When AuRb3O3 [C2/m] is calculated with GGA-PBE, the density is 5.36 g/cm³, the energy above competing phases is -23 meV/atom and the cohesive energy is 3.07 eV/atom.
We ran r2SCAN+D4 on MoPo2 [P63/mmc] and found that its magnetic moment is 0.00 μB per atom.
When NiLiN [P-6m2] is calculated with GGA-PBE, the formation energy is -0.06 eV per atom.
We ran r²SCAN on Zn2Co15Th2 [R-3m] and found that its formation energy is -0.06 eV per atom.
When BiSnAsTe [P3m1] is calculated with r2SCAN+rVV10, the density is 6.97 g/cm³, the cohesive energy is 3.00 eV/atom and the states at Fermi level is 0.12 per eV per atom.
We ran r²SCAN on Sc5In3 [R-3m] and found that its volume is 23.1 Å³ per atom.
We ran HSE on Cs2SrMgBi2 [Pccm] and found that its calculated band gap is 1.16 eV.
We ran GGA-PBE on ZrLi2S3 [C2/m] and found that its formation energy is -1.50 eV per atom.
We ran r²SCAN on TiPbGeO5 [Aem2] and found that its density is 5.32 g/cm³, its energy above competing phases is 106 meV/atom and its cohesive energy is 5.37 eV/atom.
When Zr5AgSb3 [P63/mcm] is calculated with r²SCAN, the density is 7.99 g/cm³, the energy above competing phases is -23 meV/atom, the cohesive energy is 5.04 eV/atom and the states at Fermi level is 0.49 per eV per atom.
When CsAgCl2 [Cmcm] is calculated with DD-r2SCANH with spin-orbit coupling, the calculated band gap is 5.39 eV. In experiments on CsAgCl2 (Cmcm), the optical gap is 4.17 eV (powder, UV-vis spectrum).
When CdI2-type TiCl2 [P-3m1] (start: r²SCAN) is calculated with spin-polarised G₀W₀@r2SCAN (with PBE+U's spin-orbit coupling added), the band gap by G0W0 from r2SCAN with spin-orbit coupling is 1.98 eV, the splitting of the conduction edge between the spins by G0W0 from r2SCAN with spin-orbit coupling is 0.00 eV and the margin from the conduction edge up to the lowest empty d level by G0W0 from r2SCAN with spin-orbit coupling is 0.00 eV.
When InNaCs2H6 [Fm-3m] is calculated with r²SCAN, the density is 3.92 g/cm³, the energy above competing phases is 3 meV/atom and the cohesive energy is 2.10 eV/atom.
We ran r²SCAN on Mn5N3 [I4/mmm] and found that its largest atomic moment is 3.39 μB, its magnetisation is 0.00 T, its size of the spin polarisation at Fermi level is 0.0 % and its lead of parallel spins over the best other order is -259.4 meV per magnetic atom.
When FeTi4GeSb2 [I4/mcm] is calculated with r²SCAN, the volume is 16.9 Å³ per atom.
We ran HSE06 under pressure (with r2SCAN's cells and pressures) on AuCs2ICl6 [C2/m] and found that its HSE06 gap's slope with the logarithm of the volume is 0.49 eV and its least direct HSE06 gap's slope with the logarithm of the volume is 0.31 eV.
When BiBr3 [Imma] is calculated with GGA-PBE, the formation energy is -0.71 eV per atom. Measurements on BiBr3 (P21/c) find a formation enthalpy of -66 kcal/mol (298 K).
When Mn6Na5Sb4As2 [Cm] is calculated with r²SCAN, the density is 4.36 g/cm³, the energy above competing phases is 50 meV/atom, the cohesive energy is 2.89 eV/atom and the states at Fermi level is 0.31 per eV per atom.
We ran HSE on NbSeSCl2 [Cm] and found that its calculated least direct gap is 2.07 eV.
When PtCs2As2 [Cmcm] is calculated with r2SCAN+rVV10, the magnetic moment is 0.00 μB per atom.
We ran r2SCANh on TlLi5O3 [P3m1] and found that its formation energy is -1.71 eV per atom.
We ran GGA-PBE on CuBr2Cl4 [P-1] and found that its calculated band gap is 0.42 eV.
When TaTiC2 [I41/amd] is calculated with r²SCAN, the volume is 10.7 Å³ per atom.
We ran r2SCAN+rVV10 on BiBeBa2N [P42/m] and found that its formation energy is -0.87 eV per atom.